At the PET-OMat-S (machine-learned potential) level, a sheet of InSe shows a lowest optical phonon at the zone centre (negative if imaginary) of 31.16 cm⁻¹.
At the DFT-PBEsol level, alpha-MgSO4 (-1.5% biaxial strain in the (001) plane) shows a mean electron mass of 0.50 electron masses.
At the PBE0@PBE level, cubic CsRbSnCl6 [F-43m] shows a calculated band gap of 4.67 eV.
According to optB88-vdW, orthorhombic Ti5Nb [Pmmm] has a density of states within about 0.2 eV of the Fermi level of 1.764 states/eV per atom.
According to DFT-r2SCAN, Sn5S2Se3 [R-3m] (-3% uniaxial strain along [100]) has an energy relative to the unstrained cell of 4.743 meV/atom and a uniaxial stress, positive in tension of -1.828 GPa.
At the DFT-r2SCAN level, tetragonal Mg2GaVP4 [I-4] shows a lattice constant a of 5.730 Å, a lattice constant c of 10.74 Å, a density of 2.761 g/cm³, a mean distance to the nearest neighbour of 2.348 Å, a shortest distance from Mg to its first shell of neighbours of 2.558 Å and a longest distance from Mg to its first shell of neighbours of 2.565 Å.
According to PBE+D3(BJ), hexagonal Ga4N3P [P-6m2] has a density of 4.156 g/cm³, a mean distance to the nearest neighbour of 1.978 Å, a lattice constant a of 3.426 Å, a lattice constant c of 13.83 Å and a mean distance from the Ga site to its 3 nearest neighbours of 1.978 Å.
At the DFT-PBE level, hexagonal Cr2W3N5 [P-6m2] (remark: doubtful) shows a net moment of 0.13 μB per atom.
At the DFT-r2SCAN level, rhombohedral La3Au4 [R-3] shows a density of states within about 0.4 eV of the Fermi level of 0.738 states/eV per atom.
At the PET-OMat-S (machine-learned potential) level, monoclinic TaNb3As2P2 [Cm] (+2% biaxial strain in the (001) plane) shows a volume of 17.3 Å³ per atom.
At the DFT-PBE level, monoclinic MnGeS2 [C2/m] (-1% biaxial strain in the (001) plane) shows a longest distance from Ge to its first shell of neighbours of 2.708 Å and a strain normal to the (001) plane of 0.854 %.
At the PET-OMat-S (machine-learned potential) level, tetragonal BaCaVO4 [I4mm] shows a volume of 14.5 Å³ per atom.
According to DFT-PBEsol, wurtz-stannite Cu2ZnSiS4 (-1.2% biaxial strain in the (001) plane) has a lattice constant a of 7.197 Å, a lattice constant b of 6.296 Å, a lattice constant c of 6.137 Å, a density of 4.166 g/cm³, a mean distance to the nearest neighbour of 2.190 Å and a shortest distance from S to its first shell of neighbours of 2.137 Å. Experiment gives Cu2ZnSiS4 (Pmn21) a = 7.437, b = 6.4, c = 6.139 Å (296 K, diffraction, on the paper's own axes). Experiment gives unstrained Cu2ZnSiS4 (orthorhombic wurtz-stannite, Pmn21) a density of 3.94 g/cm³ (observed).
At the GFN1-xTB (tight binding) level, wurtzite InN [P6_3mc] shows an elastic constant C44 of 22.82 GPa, a Poisson's ratio (Hill average) of 0.335, a Vickers hardness (empirical estimate) of 4.306 GPa, a longitudinal speed of sound in a polycrystal of 4.325 km/s, a transverse speed of sound in a polycrystal of 2.155 km/s and an elastic Debye temperature of 277.7 K. Experiment gives it a Knoop hardness of 1140 kgf/mm² (wurtzite) and a Debye temperature of 674 K (300 K). Experiment gives InN (P63mc) a C44 of 55 GPa (film, grazing-incidence inelastic x-ray scattering).
According to DFT-PBEsol, rhombohedral Sc3In2N5 [R-3m] (+2.4% biaxial strain in the (0001) plane, other dimensions held) has a hole mass (harmonic mean over directions) of 0.564 m_e, an energy relative to the unstrained cell of 19.61 meV/atom and a mean in-plane stress, positive in tension of 10.87 GPa.
At the DFT-PBE level, trigonal La3ScO6 [P3m1] shows a mean electron mass of 1.55 electron masses.
At the WC level, hexagonal SrAu5 [P6/mmm] (+1.5% uniaxial strain along [0001], other dimensions held) shows a calculated band gap of 0.00 eV.
According to DFT-PBEsol, rhombohedral AgCrSeTe [R3m] (+3% biaxial strain in the (0001) plane) has a net moment of 0.75 μB per atom.
According to DFT-PBEsol, monoclinic TiWNb3Ru5 [Pm] (remark: doubtful: it includes the strain energy of another functional's geometry) has an energy of formation of -0.22 eV per atom.
According to DFT-PBE, a sheet of Bi2Se3 (+2% biaxial strain in its plane) has an energy relative to the unstrained cell of 5.406 meV/atom and a mean in-plane stress, positive in tension of 1.517 N/m.
At the PET-OMAD-S (machine-learned potential) level, Hf2Si2PCl [P4mm] shows a lowest optical phonon at the zone centre (negative if imaginary) of 99.83 cm⁻¹.
At the DFT (LDA) level, a sheet of HfVS3Se shows a mean distance to the nearest neighbour of 2.394 Å, a height between the outermost atoms of 3.062 Å, a lattice constant a of 3.360 Å, a lattice constant b of 5.847 Å and a mean distance from the V site to its 6 nearest neighbours of 2.398 Å.
According to DFT-PBE, rhombohedral CuBiO2 [R-3m] (on the lattice of NaBiO2) has a calculated band gap of 0.00 eV.
At the DFT-PBE level, a 2D sheet of TiSnSe4 (+3.2% biaxial strain in its plane) shows a work function of 5.90 eV.
According to DFT-PBEsol, orthorhombic TiSiO4 [Pmc2_1] has an energy of formation of -2.92 eV per atom.
According to TPSS, HfP [P63/mmc] (on the lattice of TiP) has a calculated band gap of 0.00 eV.
According to rigid-ion Morse (force field), SnSiO4 [Cmmm] (-0.8% biaxial strain in the (100) plane) has a volume of 10.0 Å³ per atom.
According to DFT-PBEsol, a sheet of Sn3MgO4 (+1.5% biaxial strain in its plane) has an energy relative to the unstrained cell of 3.843 meV/atom and a mean in-plane stress, positive in tension of 1.173 N/m.
At the DFT (LDA) level, trigonal SnCdHgSe3 [P3m1] (remark: doubtful: the gap is so narrow that the bands may be inverted) shows a mean electron mass of 0.15 electron masses.
According to MACE-MPA-0 (machine-learned potential), tetragonal Al2AsSb [P-4m2] has a shear modulus (Hill average) of 28.29 GPa, a Young's modulus (Hill average) of 73.39 GPa, an elastic constant C11 of 102.1 GPa, an elastic constant C12 of 27.51 GPa, an elastic constant C13 of 48.86 GPa and an elastic constant C33 of 88.14 GPa.
According to DFT (LDA), tetragonal Mg2HgZnO4 [I4mm] (remark: doubtful: it includes the strain energy of another functional's geometry) has an energy of formation of -1.89 eV per atom.
According to GFN1-xTB (tight binding), 4H-Ge (at 8 GPa) has a volume of 22.2 Å³ per atom. Experiment gives Ge (Fd-3m) at ambient pressure a volume of 22.63 Å³/atom (diffraction).